First-principles data

| Compound | Space group | System | experiment | Theory | Remark | Result |
|---|---|---|---|---|---|---|
| boron nitride | F-43m | neutral boron self-interstitial, 32-atom cell, B-rich growth conditions | - | r²SCAN+rVV10 | - | formation energy E_f 12.00 eV |
| wurtzite aluminium phosphide | P6₃mc | - | AlP (F-43m): band gap 2.42 eV (298 K) | HSE06@PBE | - | calculated band gap 2.67 eV |
| MnP-type chromium monophosphide(100) slab | - | 5.3-Å-thick slab | - | DFT (r2SCAN) | doubtful: it includes the strain energy of another functional's geometry | surface formation energy 2.69 J/m2 |
| TaMoN2 | P3m1 | neutral H interstitial, 32-atom cell | - | DFT-PBEsol | - | largest displacement of a host atom 0.075 Å |
| AuGa | - | (001)-oriented film, approx. thickness 10 Å, Sn instead of the outermost Ga | - | revPBE | - | calculated band gap 0.00 eV |
| MgNiO₂ | R-3m | neutral nickel vacancy, periodic cell with 28 atoms | - | PBE0 | - | calculated largest eigenvalue gap in the neighborhood of the Fermi level 3.958 eV; net magnetic moment of the simulation cell (spin only) 10 μB; largest single-site spin moment (m_max) 1.592 μB |
| Rb₃NaLi₄O₄ | Pm | - | - | DFT-PBEsol | - | max. Γ phonon freq. (computed cell) 713.6 cm-1 |
| zirconium molybdate | P-3m1 | 2D slab, 1L nanosheet | - | PBE0@PBE | - | E_vac − E_VBM 10.37 eV |
| Sn₃ZnO₄ | Pmm2 | 2D slab, 2 ML | - | PBE+D3(BJ) | doubtful | electron affinity χ 2.75 eV |
| In₂Al₃Sb₅ | R3m | silicon-for-indium substitution (site 1 of 2), with 25% silicon | - | DFT-PBEsol | - | unit-cell edge length a 4.459 Å; length of lattice vector c 53.40 Å; avg. dopant–NN distance (4 neighbors) 2.631 Å; atomic volume change ΔΩ/Ω0 -1.892 % |
| MnAl₂Te₄ | I-42m | germanium-for-aluminum substitution, 1 in every 8 substituted | - | DFT-PBE | - | calculated occupied-unoccupied gap 0.000 eV |
| skippenite (Bi₂Se₂Te) | R-3m | 2D slab, 1L nanosheet | - | HSE06@PBE | - | E_vac − E_VBM 6.20 eV |
| ScCu₂InO₄ | P-3m1 | magnesium-for-copper substitution, with 12.5% magnesium | - | PBE+U | doubtful | net magnetic moment of the simulation cell (spin only) 0.125 μB; largest single-site spin moment (m_max) 0.009 μB |
| Ba2LaNbO6 | C2/m | neutral O vacancy (4-fold site), 40-atom cell | - | DFT (r2SCAN) | doubtful: the moment doesn't fit the electron count, so bands are partly filled on this k-mesh | net magnetic moment of the simulation cell (spin only) 1.105 μB; largest single-site spin moment (m_max) 0.101 μB |
| 1T-germanium diiodide | - | 2D slab, 2 ML | - | DFT (LDA) | doubtful | hole effective mass (harmonic mean over directions) 1.289 m_0 |
| tungsten sulfoselenide | C2/m | antimony-for-selenium substitution (site 1 of 2), 1 in every 8 substituted | WSeS (P3m1): optical gap 1.89 eV (film, 1 layer, 4 K, reflectance contrast and photoluminescence) | DFT (LDA) | doubtful: the moment doesn't fit the electron count, so bands are partly filled on this k-mesh | calculated largest eigenvalue gap in the neighborhood of the Fermi level 0.871 eV; calculated occupied-unoccupied gap 0.000 eV |
| GeS | R3m | - | GeS (Pnma): band gap 1.6 eV | rVV10 | - | calculated band gap 0.65 eV |
| Nb₂WVO₈ | Cmm2 | - | - | DFT-PBEsol | not the ground state | ΔEf -2.43 eV per atom |
| zinc-blende ZnS | F-43m | Br substituting for S, 3.7% Br | - | DFT-PBEsol | - | unit-cell edge length a 5.390 Å; avg. dopant–NN distance (4 neighbors) 2.611 Å; atomic volume change ΔΩ/Ω0 1.975 % |
| CuAlSiSe₄ | I-4 | neutral selenium antisite on the silicon site, 35-atom cell, μi = μi(pure element) | - | PET-OMat-S (machine-learned potential) | - | formation energy E_f 2.43 eV |
| thenardite (sodium sulphate) | - | (010) face, 4.8-Å-thick slab | - | DFT (LDA) | - | calculated smallest valence-to-conduction band gap at the same k-point 4.688 eV |
| lanthanum yttrium oxide | P3m1 | neutral yttrium vacancy, 30-atom cell, μi = μi(pure element) | - | DFT-PBEsol | - | formation energy E_f 13.27 eV |
| Ga₂PAs | P3m1 | - | GaP0.5As0.5 (alloy, F-43m): smallest direct gap 2.04 eV (polycrystal, 1e+17 carriers per cm³, 300 K, electroreflectance) | HSE06@PBE | - | calculated smallest valence-to-conduction band gap at the same k-point 1.615 eV |
| CoNiAsSb | P3m1 | - | - | DFT-PBEsol | - | calculated band gap 0.00 eV |
| diamond-cubic germanium(001) slab | Fd-3m | d_slab = 4.3 Å, hydrogen termination | - | DFT (LDA) | - | electron affinity χ 3.75 eV |
| Sn₂GeSeTe₂(11-20) slab | P3m1 | 8.5-Å-thick slab | - | HSE06@PBE | - | E_vac − E_VBM 4.74 eV |
| MgP₂SnS₆ | C2 | 2D slab, 1L nanosheet | - | DFT (LDA) | - | E_vac − E_VBM 5.84 eV |
| Mn₂ZrTiO₆ | R3 | neutral oxygen self-interstitial, periodic cell with 40 atoms | - | BLYP | - | net magnetic moment of the simulation cell (spin only) 0.000 μB; largest single-site spin moment (m_max) 4.421 μB |
| CoNiGe₂Si₂(11-20) slab | R3m | 7.8-Å-thick slab | - | DFT-PBEsol | - | mean NN distance 2.341 Å; film thickness measured between the outermost atomic centers 6.110 Å; min. internuclear distance 2.276 Å |
| Al₃SbAs₂ | Cmc2₁ | - | - | DFT-PBEsol | - | mean atomic volume 24.9 Å^3/atom |
| indium(I) tetrafluoroborate | Pnma | selenium-for-fluorine substitution (site 3 of 3), 1 in every 16 substituted | - | DFT-PBE | doubtful | net magnetic moment of the simulation cell (spin only) 0.500 μB; largest single-site spin moment (m_max) 0.129 μB |
| AuCuSn₂ | Pnnm | - | - | PET-OMat-S (machine-learned potential) | - | lowest q = 0 optical phonon frequency ν_opt (minus sign if imaginary) 50.66 cm-1 |